Simulation summary

Within WC, hexagonal RuZrSi (P-62m, No. 189) (+1.2% shear strain between [1-100] and [0001]) is found to have a density of states N(E) averaged over approximately E_F ± 0.2 eV of 0.472 states/eV per atom.
rhombohedral WScMg2O6 (R3, No. 146) was studied in vdW-DF-cx, where its density of states N(E) averaged over approximately E_F ± 0.2 eV equals 0.678 states/eV per atom.
orthorhombic Sn3Pd (Pmmn, No. 59) was studied in DFT (r2SCAN) (remark: doubtful: the k-mesh, or the interpolation on it, may be too coarse), where its density of states N(E) averaged over approximately E_F ± 0.2 eV equals 0.446 states/eV per atom.
orthorhombic PdNiSi2 (Pmc21, No. 26) was studied in LAK (remark: doubtful: the average over energy may be far from the value at the Fermi level itself, and can even change the other way), where its density of states N(E) averaged over approximately E_F ± 0.2 eV equals 0.256 states/eV per atom.
Within PBEsol+SOC, cubic MoMnBa2O6 (Fm-3m, No. 225) (at 10 GPa) is found to have a density of states N(E) averaged over approximately E_F ± 0.2 eV of 0.317 states/eV per atom, a maximum atom-resolved spin moment of 3.802 μB and a max. abs. orbital moment on a single atom of 0.008 μB. Experimentally, MoMnBa2O6 (Fm-3m) at ambient pressure has an ordered moment of 3.87 μB (for Mn, 1.5 K, neutron powder diffraction).
TaWPtS6 (Cm) was studied in rev-vdW-DF2 (remark: doubtful: the average over energy may be far from the value at the Fermi level itself, and can even change the other way), where its density of states N(E) averaged over approximately E_F ± 0.2 eV equals 0.448 states/eV per atom.
Within hybrid DFT (HSE06), hexagonal AlAuTi (P63/mmc, No. 194) (-0.75% biaxial strain in the (10-10) plane) is found to have a density of states N(E) averaged over approximately E_F ± 0.2 eV of 0.591 states/eV per atom, an energy relative to the unstrained structure of 1.625 meV atom⁻¹ and an average in-plane stress (tensile positive) of -1.923 GPa.
Hf3Al (Pm-3n) was studied in hybrid DFT (HSE06) (remark: doubtful: the average over energy may be far from the value at the Fermi level itself, and can even change the other way), where its density of states N(E) averaged over approximately E_F ± 0.2 eV equals 0.824 states/eV per atom.
monoclinic AuIr2CoY2 (C2/m, No. 12) was studied in hybrid DFT (HSE06), where its density of states N(E) averaged over approximately E_F ± 0.2 eV equals 0.427 states/eV per atom, its spin polarization near E_F equals -15.15 % and its maximum atom-resolved spin moment equals 2.078 μB.
Within AM05, tetragonal HgPb2S3 (I4/mmm, No. 139) is found to have a density of states N(E) averaged over approximately E_F ± 0.2 eV of 0.113 states/eV per atom.
Within DFT (r2SCAN), Pt2Al3 (P-3m1) (-1.2% uniaxial strain along [0001]) is found to have a density of states N(E) averaged over approximately E_F ± 0.2 eV of 0.168 states/eV per atom, an energy relative to the unstrained structure of 2.009 meV atom⁻¹ and a stress along the uniaxial loading direction (positive for tension) of -3.445 GPa.
Within DFT (r2SCAN), rhombohedral In4CuSb4S (R3m, No. 160) (on the lattice of CdIn4Sb4S) is found to have a density of states N(E) averaged over approximately E_F ± 0.2 eV of 0.564 states/eV per atom.
Within N12, hexagonal LaB4C4 (P-6m2, No. 187) is found to have a density of states N(E) averaged over approximately E_F ± 0.2 eV of 0.420 states/eV per atom.
Within DFT (r2SCAN), Ba2DyBiO6 (Fm-3m) (remark: doubtful: the average over energy may be far from the value at the Fermi level itself, and can even change the other way) is found to have a density of states N(E) averaged over approximately E_F ± 0.2 eV of 0.298 states/eV per atom.
Within DFT (r2SCAN), PdPtCu2O4 (P2/m) (-3% uniaxial strain along [001], other dimensions held) is found to have a density of states N(E) averaged over approximately E_F ± 0.2 eV of 0.689 states/eV per atom and a stress along the uniaxial loading direction (positive for tension) of -16.29 GPa.
Within DFT-PBEsol, tetragonal Bi3Cd4Cs (P4/mmm, No. 123) (remark: doubtful: it relaxed to a cell whose proportions differ from the given one's by over 8%) is found to have a density of states N(E) averaged over approximately E_F ± 0.2 eV of 0.226 states/eV per atom, a G_H of 5.30 GPa, a VRH-averaged elastic modulus E of 14.96 GPa, a c11 of 37.65 GPa, a c12 of 24.16 GPa and a c13 of 25.57 GPa.
ScNi2 (Fd-3m) was studied in PBEsol+SOC, where its density of states N(E) averaged over approximately E_F ± 0.2 eV equals 0.713 states/eV per atom.
Within DFT (LDA), hexagonal GaMgB4 (P6/mmm, No. 191) is found to have a density of states N(E) averaged over approximately E_F ± 0.2 eV of 0.156 states/eV per atom.
Within DFT (r2SCAN), tetragonal Nb3Ge2 (P4/mbm, No. 127) is found to have a density of states N(E) averaged over approximately E_F ± 0.2 eV of 0.557 states/eV per atom.
tetragonal Zr2TiLiO6 (I4/m, No. 87) (on the lattice of LiTiPb2O6) was studied in v2-sregTM, where its density of states N(E) averaged over approximately E_F ± 0.2 eV equals 0.321 states/eV per atom, its spin polarization near E_F equals 55.72 % and its maximum atom-resolved spin moment equals 0.257 μB.
Within DFT (r2SCAN), orthorhombic Ba3SiF2 (Immm, No. 71) is found to have a density of states N(E) averaged over approximately E_F ± 0.2 eV of 0.274 states/eV per atom.
monoclinic PtPd4S (C2/m, No. 12) was studied in MGGAC, where its density of states N(E) averaged over approximately E_F ± 0.2 eV equals 0.721 states/eV per atom.
orthorhombic Pt2Cu3Fe4 (Imm2, No. 44) was studied in hybrid DFT (HSE06), where its density of states N(E) averaged over approximately E_F ± 0.2 eV equals 0.274 states/eV per atom, its spin polarization near E_F equals -34.76 % and its maximum atom-resolved spin moment equals 3.445 μB.
orthorhombic Al2CuIr (Cmme, No. 67) (-1.6% uniaxial strain along [010]) was studied in hybrid DFT (HSE06), where its density of states N(E) averaged over approximately E_F ± 0.2 eV equals 0.054 states/eV per atom, its energy relative to the unstrained structure equals 3.443 meV atom⁻¹ and its stress along the uniaxial loading direction (positive for tension) equals -5.173 GPa.